{"formula": "Y3Se4", "sg": "R-3m", "xc": "rVV10", "density of states within about 0.2 eV of the Fermi level [states/eV per atom]": 0.286, "shear modulus (Hill average) [GPa]": 18.82, "Young's modulus (Hill average) [GPa]": 48.65, "elastic constant C11 [GPa]": 87.16, "elastic constant C12 [GPa]": 25.66, "elastic constant C13 [GPa]": 21.52}
{"formula": "tetragonal Cu₂InBS₄", "sg": "I4̄", "xc": "LDA", "remark": "doubtful: it includes the strain energy of another functional's geometry", "energy of formation [eV per atom]": -0.52}
{"formula": "hexagonal CoB", "sg": "P6̄m2", "case": "constrained to the RuB lattice", "xc": "PBEsol", "net moment [μB per atom]": 0.17}
{"formula": "hexagonal La₂ScFeO₆", "sg": "P6̄m2", "xc": "MS2", "net moment [μB per atom]": 0.50}
{"formula": "monoclinic HfZr₃Ni₂Ge₂Si₂", "sg": "Cm", "case": "at a pressure of 5 GPa", "xc": "r2SCAN", "longest distance from Zr to its first shell of neighbours [Å]": 3.400, "change in volume [%]": -2.894}
{"formula": "tetragonal TiFe₂AlO₆", "sg": "P4/mmm", "xc": "r²SCAN+SOC", "net moment [μB per atom]": 0.77}
{"formula": "tetragonal Li₂TlAsS₄", "sg": "I4̄2m", "xc": "PET-OMat-S (machine-learned potential)", "remark": "without LO-TO splitting", "top optical phonon [cm⁻¹]": 383}
{"formula": "rhombohedral Fe₃CoSi₄", "sg": "R3", "case": "+2.4% isotropic strain within the (0001) plane", "xc": "WC", "density of states within about 0.2 eV of the Fermi level [states/eV per atom]": 0.822, "spin polarisation near the Fermi level [%]": -2.49, "largest spin moment on one atom [μB]": 0.660}
{"formula": "orthorhombic Ce₂GaAl₄Si", "sg": "Amm2", "xc": "HSE06", "calculated band gap [eV]": 0.00}
{"formula": "monoclinic Mo₄CoNi₃Si₄", "sg": "Pm", "xc": "r2SCAN", "density [g/cm³]": 8.076, "mean distance to the nearest neighbour [Å]": 2.356, "lattice constant a [Å]": 6.011, "lattice constant b [Å]": 3.583, "lattice constant c [Å]": 6.980, "β of the conventional cell [°]": 90.24}
{"formula": "rhombohedral Co₂AgSi₄", "sg": "R3̄m", "xc": "PET-OMat-S (machine-learned potential)", "energy of formation [eV per atom]": -0.28}
{"formula": "triclinic C₁₁H₂₄Cl₆Ga₂Te₂", "sg": "P1̄", "case": "at a pressure of 1 GPa", "xc": "r²SCAN+D4", "volume [Å³ per atom]": 12.0}
{"formula": "orthorhombic Mg₂AgAuS₄", "sg": "Cmmm", "xc": "r2SCAN", "remark": "doubtful: the gap is so narrow that the bands may be inverted", "mean electron mass [electron masses]": 0.40}
{"formula": "hexagonal NdZnAl", "sg": "P6̄2m", "xc": "PBEsol", "lattice constant a [Å]": 7.054, "lattice constant c [Å]": 4.325, "density [g/cm³]": 6.325, "mean distance to the nearest neighbour [Å]": 2.828}
{"formula": "Ir3Ni2", "sg": "I4/mmm", "xc": "PET-OMat-S (machine-learned potential)", "remark": "without LO-TO splitting", "top optical phonon [cm⁻¹]": 243}
{"formula": "monoclinic Zr₄RuSi₄", "sg": "C2/m", "case": "strained +3.6% in shear between [010] and [001]", "xc": "r2SCAN", "density of states within about 0.2 eV of the Fermi level [states/eV per atom]": 0.431, "energy relative to the unstrained cell [meV/atom]": 10.31, "shear stress [GPa]": 5.361}
{"formula": "SrMnSeO6", "sg": "P312", "xc": "HSE06", "net moment [μB per atom]": 0.33}
{"formula": "pyrite-type ZnO₂", "xc": "DD-PBE0", "calculated band gap [eV]": 5.01, "lab value": "ZnO2 (Pa-3): band gap = 4.6 eV (nanostructure, optical absorption)"}
{"formula": "rhombohedral TlAgMnSnCl₆", "sg": "R3", "xc": "r2SCAN", "onset of strong absorption (10 per μm) [eV]": 3.474, "reflectance at 589 nm [%]": 14.08, "refractive index at 589 nm": 2.201, "extinction coefficient at 589 nm": 0.000, "refractive index at 193 nm": 2.035, "extinction coefficient at 193 nm": 1.248}
{"formula": "monoclinic Sr₂AgSn", "sg": "P2₁/m", "xc": "PBEsol", "density of states within about 0.2 eV of the Fermi level [states/eV per atom]": 0.625, "shear modulus (Hill average) [GPa]": 16.68, "Young's modulus (Hill average) [GPa]": 42.67, "Poisson's ratio (Hill average)": 0.279, "longitudinal speed of sound in a polycrystal [km/s]": 3.242, "transverse speed of sound in a polycrystal [km/s]": 1.795}
{"formula": "Zr3Ti3C2N4", "sg": "Pmm2", "case": "+2.4% uniaxial strain along [010]", "xc": "HSE06", "density of states within about 0.4 eV of the Fermi level [states/eV per atom]": 0.262}
{"formula": "Sn3S2Se4", "sg": "P3m1", "xc": "r²SCAN+D3(BJ)", "hole mass (harmonic mean over directions) [m_e]": 0.607}
{"formula": "PoBiBr", "sg": "P3m1", "xc": "optB88-vdW", "energy of formation [eV per atom]": -0.64}
{"formula": "cubic Mn₄Co₈SnPb₃", "sg": "Pm3̄m", "case": "under uniaxial strain of +1.6% in the [001] direction, other dimensions fixed", "xc": "r2SCAN", "density of states within about 0.4 eV of the Fermi level [states/eV per atom]": 0.625, "spin polarisation near the Fermi level [%]": -14.79, "largest spin moment on one atom [μB]": 3.611}
{"formula": "CuCN", "sg": "P6mm", "xc": "r2SCAN", "hole mass (harmonic mean over directions) [m_e]": 2.455}
{"formula": "monoclinic Ba₂Ag₂Te₂Se", "sg": "C2/m", "xc": "PBEsol", "energy of formation [eV per atom]": -1.07}
{"formula": "tetragonal Ti₂RhNiAg₂Al₂", "sg": "P4mm", "xc": "r2SCAN", "calculated band gap [eV]": 0.00}
{"formula": "rhombohedral Ge₂MnTe₄", "sg": "R3̄m", "xc": "rev-vdW-DF2", "density of states within about 0.2 eV of the Fermi level [states/eV per atom]": 0.550, "spin polarisation near the Fermi level [%]": 10.98, "largest spin moment on one atom [μB]": 3.171}
{"formula": "cubic TbPt₄Au", "sg": "F4̄3m", "xc": "PET-OMat-S (machine-learned potential)", "volume [Å³ per atom]": 18.1}
{"formula": "rhombohedral CoNi₃GeSi₃", "sg": "R3", "case": "-1.5% isotropic strain within the (0001) plane", "xc": "SevenNet-l3i5 (machine-learned potential)", "volume [Å³ per atom]": 11.6}
{"formula": "cubic Ti₅Ru₃", "sg": "Im3̄m", "xc": "PBEsol", "bulk modulus [GPa]": 197}
{"formula": "monoclinic C₆H₄S₄", "sg": "P2₁/c", "case": "at a pressure of 3 GPa", "xc": "SG4", "calculated smallest direct gap [eV]": 0.900}